Simulation summary

wolframite-type MgWO4 in P2/c by DFT-r2SCAN -> lowest optical phonon at the zone centre (negative if imaginary) 97.70 cm⁻¹, mean electronic relative permittivity 4.101, long-wavelength refractive index (mean over directions) 2.025; vs experiment: refractive index = 2.2027 (at 633 nm, greatest principal value, prism coupler)
rhombohedral SrLaAsS in R3m, shear strain of +5.4% between the [11-20] and [0001] directions by DFT-r2SCAN -> lowest optical phonon at the zone centre (negative if imaginary) 87.66 cm⁻¹, mean electronic relative permittivity 7.532, long-wavelength refractive index (mean over directions) 2.744